Calculated properties

MACE-MPA-0 (machine-learned potential) gives Cu3CrTe4 (space group P-43m) a shear modulus (Hill average) of 14.05 GPa, a Young's modulus (Hill average) of 35.35 GPa, an elastic constant C11 of 40.26 GPa, an elastic constant C12 of 16.36 GPa, an elastic constant C44 of 15.66 GPa and a highest zone-centre vibration of the computed cell of 257.9 cm⁻¹.
DFT-HSE06 gives CrTaSiC3 (space group P3m1) a calculated band gap of 0.00 eV.
DFT-HSE06 gives Cu5SbTe2 (space group I4/mmm) a density of states within about 0.2 eV of the Fermi level of 0.319 states/eV per atom.
HSEsol gives NbV5C2N4 (space group Amm2) (lattice fixed to that of Ta5NbC2N4) a calculated band gap of 0.00 eV.
DFT (LDA) predicts that ordered CuAlSe0.5S0.5Te (space group C2) (+3% [010] uniaxial strain) has a calculated smallest direct gap of 0.675 eV.
DFT-r2SCAN predicts that Mn2Ge (space group P63/mmc) has a volume of 13.8 Å³ per atom.
SevenNet-0 (machine-learned potential) gives B4N2AsP (space group Pm) (remark: doubtful: it relaxed to a cell whose proportions differ from the given one's by over 8%; without LO-TO splitting) a highest zone-center phonon of 1064 cm⁻¹.
r2SCAN+rVV10 predicts that AuFe4Zr (space group F-43m) (ε_biax = -1.5% in the (001) plane) has a magnetic moment of 1.53 μB per atom.
DFT-HSE06 predicts that MoNbCN (space group R3m) has a volume of 10.6 Å³ per atom.
DFT-r2SCAN predicts that AgLuSrSe3 (space group Cmcm) has a volume of 25.2 Å³ per atom.
rSCAN gives ordered Cs0.25Rb0.25Li0.5I (space group Imm2) a calculated smallest direct gap of 4.262 eV.
AM05 predicts that AlGa2NAs2 (space group Cm) has a calculated band gap of 0.00 eV.
PET-OMat-S (machine-learned potential) predicts that Ta2ZrC (space group Cmmm) (remark: without LO-TO splitting) has a highest zone-center phonon of 700 cm⁻¹.
As measured, unstrained AlYO3 (Pnma) has a refractive index of 1.95 (single crystal, at 370 nm, Ce-activated). As measured, unstrained AlYO3 (orthorhombic distorted perovskite (Pbnm), Pnma) has an electronic permittivity of 3.625 (single crystal, along b, 300 K, spectroscopic ellipsometry). DFT-r2SCAN gives AlYO3 (space group Pnma) (+2.4% strain along [100], no Poisson relaxation) a lowest optical phonon at the zone centre (negative if imaginary) of 127.4 cm⁻¹, a mean electronic relative permittivity of 3.833 and a long-wavelength refractive index (mean over directions) of 1.958.
DFT-HSE06 predicts that PtBaS6 (space group P-1) has a volume of 30.3 Å³ per atom.
DFT-PBEsol gives AlAu3Sc4 (space group R-3m) (at p = 3 GPa) (remark: without LO-TO splitting) a highest zone-center phonon of 296 cm⁻¹.
DFT-HSE06 predicts that chalcopyrite GaCuTe2 (+1.5% [001] uniaxial strain) (remark: without LO-TO splitting) has a highest zone-center phonon of 209 cm⁻¹.
revTPSS gives AuLaSb (space group P3m1) a density of states within about 0.2 eV of the Fermi level of 0.570 states/eV per atom and a mean Fermi velocity of 4.286 10⁵ m/s.
evGW0@r2SCAN predicts that Nb2Ba2O7 (space group C2/m) (+3% [010] uniaxial strain) has a calculated smallest direct gap of 5.991 eV.
DFT-PBEsol gives BiSn6Au3Sb2 (space group C2/m) (-0.75% [001] uniaxial strain) (remark: without LO-TO splitting) a highest zone-center phonon of 132 cm⁻¹.
As measured, SnNi3 (Pm-3m) has a volume of 13.03 Å³/atom (diffraction). rev-vdW-DF2 gives Cu3Au-type SnNi3 a volume of 12.8 Å³ per atom.
DFT-HSE06 predicts that Al3InBa (space group F222) has a volume of 25.0 Å³ per atom.
MACE-MPA-0 (machine-learned potential) gives GaCoIrSc (space group F-43m) a shear modulus (Hill average) of 75.70 GPa, a Young's modulus (Hill average) of 198.4 GPa, an elastic constant C11 of 250.0 GPa, an elastic constant C12 of 136.5 GPa, an elastic constant C44 of 91.83 GPa and a Poisson's ratio (Hill average) of 0.310.
DFT-HSE06 predicts that ScO2 (space group P-1) (remark: doubtful: the cell isn't fully relaxed) has a volume of 11.0 Å³ per atom.
DFT-PBEsol predicts that GaScO3 (space group C2/m) has a volume of 11.9 Å³ per atom.
DFT-HSE06 predicts that Pd3Nb2 (space group Immm) (+3% strain along [010], no Poisson relaxation) has a calculated band gap of 0.00 eV.
LAK gives BiGa2Sr (space group P4/mmm) (lattice fixed to that of SrSn2Bi) (remark: doubtful) a mean Fermi velocity of 6.156 10⁵ m/s.
When AgK2Sb (C2221) is measured, the volume is 33.97 Å³/atom (diffraction). DFT-HSE06 gives AgK2Sb (space group Cmcm) a volume of 34.9 Å³ per atom.
LDA (VWN) predicts that Mo4W2C5Si (space group P3m1) has a density of states within about 0.4 eV of the Fermi level of 0.348 states/eV per atom.
DFT-HSE06 predicts that Fr2AsCl5 (space group I4mm) (ε_biax = -0.75% in the (001) plane) has a calculated smallest direct gap of 4.342 eV.
HSE06+BSE predicts that Nb2Mg2O7 (space group C2/m) has a binding energy of the lowest direct exciton of 1.148 eV, an energy of the lowest bright exciton of 3.961 eV and a refractive index at 589 nm with excitons of 2.034.
Stillinger-Weber (force field) predicts that ordered CdS0.75Se0.125Te0.125 (space group R3m) (-2% [0001] uniaxial strain) has an energy relative to the unstrained cell of 3.259 meV/atom and a uniaxial stress, positive in tension of -1.989 GPa.